Calculated properties

Task: estimate the DFT (PBEsol) result for tetragonal yttrium titanium oxysulfide (Y2Ti2O5S2) (I4/mmm) (at 4 GPa).
Answer: computed smallest direct gap 0.706 eV
In experiments on Y2Ti2O5S2 (Ruddlesden-Popper type layered perovskite, tetragonal, I4/mmm) at ambient pressure, the band gap is 1.9 eV (powder, UV-vis diffuse reflectance spectroscopy).

Q: What does PBE+U give for tetragonal Ge2 In6 O9 V1 (I4/mmm)?
A: The largest spin moment on one atom is 2.590 μB.

Task: estimate the DFT (PBE) result for hexagonal Cr2 K1 O6 Y1 (P-6m2).
Answer: density 4.621 g/cm³, mean distance to the nearest neighbour 2.061 Å, lattice constant a 5.364 Å, lattice constant c 4.730 Å and mean distance from the Cr site to its 6 nearest neighbours 1.907 Å

Task: estimate the DFT (PBEsol) result for orthorhombic C2 Ge1 Si2 Sn1 (Imm2) (at 3 GPa).
Answer: density of states within about 0.2 eV of the Fermi level 0.243 states/eV per atom

Task: estimate the DFT (PBE) result for tetragonal Nb1 O5 W1 (I4mm).
Answer: density of states within about 0.2 eV of the Fermi level 0.283 states/eV per atom

Task: estimate the DFT-LDA result for hexagonal Mo2 N3 V1 (P-6m2).
Answer: density of states within about 0.2 eV of the Fermi level 0.476 states/eV per atom

Task: estimate the DFT (r2SCAN) result for Co2NiAg (F-43m) (at 10 GPa).
Answer: density of states within about 0.2 eV of the Fermi level 0.755 states/eV per atom, mean Fermi velocity 3.472 10⁵ m/s, spin polarisation near the Fermi level -62.27 % and largest spin moment on one atom 2.118 μB

Task: estimate the DFT-LDA result for tetragonal elemental iron (Fe) (I4/mmm) (+0.8% biaxial strain in the (001) plane).
Answer: magnetic moment 0.00 μB/atom
In the lab, Fe (bct, I4/mmm) shows a saturation moment per atom of 2.2 μB (40 K, 0.8 nm film on MgO(001), Au capped, polarised neutron reflection).

Task: estimate the PET-OMat-S (machine-learned potential) result for cubic Cu4 H1 N1 (P-43m) (-2.4% biaxial strain in the (001) plane).
Answer: energy relative to the unstrained cell 0.865 meV/atom and mean in-plane stress, positive in tension -0.711 GPa

Q: What does rSCAN give for rhombohedral Ge5 Pb1 Sn4 (R3m)?
A: The volume is 29.7 Å³/atom.

Task: estimate the DFT-LDA result for rhombohedral zinc silicon nitride (ZnSiN2) (R3m) (-1.2% biaxial strain in the (0001) plane).
Answer: energy relative to the unstrained cell 3.985 meV/atom and mean in-plane stress, positive in tension -5.315 GPa

Q: What does DFT (r2SCAN) give for a two-dimensional (2D) nanosheet of bismuth sulphide (Bi2S3)?
A: The electron effective mass is 0.27 m_e.

Task: estimate the optB88-vdW result for CdZnS2 (P-3m1) (remark: doubtful).
Answer: hole mass (harmonic mean over directions) 1.111 m_e

Q: What does DFT (r2SCAN) give for monoclinic C1 O8 Si3 (C2/m) (remark: doubtful: two programs disagree under PBEsol)?
A: The electron effective mass is 0.77 m_e.

Task: estimate the PET-OMat-S+D3(BJ) (machine-learned potential) result for hexagonal Fe1 N1 Na1 (P63mc) (+1% biaxial strain in the (10-10) plane, other dimensions held).
Answer: energy relative to the unstrained cell 1.787 meV/atom and mean in-plane stress, positive in tension 2.005 GPa

Q: What does DFT (PBEsol) give for trigonal Al2 Ga1 N3 (P3m1) (+1% biaxial strain in the (11-20) plane)?
A: The lattice constant a is 3.144 Å, the lattice constant c is 7.727 Å, the density is 4.193 g/cm³, the mean distance to the nearest neighbour is 1.911 Å, the shortest distance from N to its first shell of neighbours is 1.901 Å and the longest distance from N to its first shell of neighbours is 1.969 Å.

Q: What does GFN1-xTB (tight binding) give for orthorhombic Co2 Ni1 Si6 (Cmmm)?
A: The volume is 14.0 Å³/atom.

Q: What does DFT (PBEsol) give for tetragonal Al2 Cu1 Ni1 (P4/mmm) (on the lattice of RuCuAl2)?
A: The density of states within about 0.2 eV of the Fermi level is 0.236 states/eV per atom and the largest spin moment on one atom is 0.000 μB.

Q: What does DFT (PBE) give for trigonal Cr1 N2 Ta1 (P-3m1) (on the lattice of TaMoN2)?
A: The mean distance to the nearest neighbour is 2.176 Å and the mean distance from the Cr site to its 6 nearest neighbours is 2.141 Å.

Task: estimate the HSE06@PBE result for a sheet of CaSnO2 (+1.6% biaxial strain in its plane).
Answer: ionization potential 4.50 eV

Q: What does DFT (PBE) give for rhombohedral Fe1 Lu1 Ni1 O4 (R3m) (+3.6% biaxial strain in the (0001) plane)?
A: The lattice constant a is 3.542 Å, the lattice constant c is 23.54 Å, the density is 6.886 g/cm³, the mean distance to the nearest neighbour is 1.967 Å, the shortest distance from Ni to its first shell of neighbours is 1.955 Å and the longest distance from Ni to its first shell of neighbours is 2.107 Å.

Q: What does r2SCAN+SOC give for monoclinic O9 Pb3 Sn1 Ti2 (Cm) (-0.5% uniaxial strain along [010]) (remark: doubtful: the cell isn't fully relaxed)?
A: The electron effective mass is 1.62 m_e.

Task: estimate the GLLB-SC result for CuTaS3 (Pnma) (-2.25% uniaxial strain along [001], other dimensions held).
Answer: computed smallest direct gap 0.939 eV
Experimentally, CuTaS3 (Pnma) has an optical gap of 1.0 eV (roughly, at an unstated temperature, by diffuse reflectance, on a powder).

Task: estimate the DFT (PBE) result for hexagonal B1 Co4 Tm1 (P6/mmm).
Answer: volume 12.2 Å³/atom